First-principles data

DFT-r2SCAN gives BaFeVF7 in C2 a maximum site-projected spin moment of 3.780 Bohr magnetons.

DFT-HSE06 gives a nanosheet of GdYBr6 a magnetic moment of 0.9 μB per atom.

DFT-PBEsol gives VFeC in P3m1, #156 (+1.6% uniaxial strain parallel to [0001]) (remark: doubtful) a tension-positive uniaxial stress of 4.719 GPa.

SevenNet-0 (machine-learned potential) predicts that Ca3FeN3 in P63/m (+1% biaxial strain in the (0001) plane) has a V/N of 16 A^3/atom.

DFT-PBE gives θ-Al2O3 in C2/m, #12 (+2% (001) biaxial strain) a directionally averaged hole effective mass (harmonic mean) of 4.956 m₀ and a half-trace of the in-plane stress tensor (compression negative) of 7.644 GPa.

As measured, Ta2O5 (Amm2) at ambient pressure has a band gap of 4.0 eV (powder, diffuse reflectance). DFT-r2SCAN gives B-Ta2O5 in C2/c (at 2 GPa) a calculated lowest direct bandgap of 3.855 eV.

DFT-r2SCAN gives a nanosheet of PbHgSe2 (under an in-plane biaxial strain of -0.75%) a calculated band gap Eg of 0.6 eV.

In experiments on RbCl (Fm-3m), the static permittivity is 5 (at 2 MHz). PBE+D3(BJ) predicts that B1 RbCl has an ε(0) of 5.

DFT-r2SCAN predicts that ScAlNb2O8 in Cm, #8 has an effective mass of electrons of 1.16 m₀.

When Sn3N4 (γ, spinel, Fd-3m) at ambient pressure is measured, the band gap is 1.55 eV. DFT-PBEsol gives Sn3N4 in P63/m (at 20 GPa) a calculated lowest direct bandgap of 0.753 eV.

MACE-MPA-0 (machine-learned potential) gives ordered Mg0.25Zn0.75O in Cm, #8 (+2.4% (100) biaxial strain) an energy relative to the unstrained structure of 8.598 meV atom⁻¹ and a half-trace of the in-plane stress tensor (compression negative) of 4.450 GPa.

PBE+D3(BJ) gives ordered In0.5Al0.5P0.75Sb0.25 in Cmm2, #35 a directionally averaged hole effective mass (harmonic mean) of 0.180 m₀.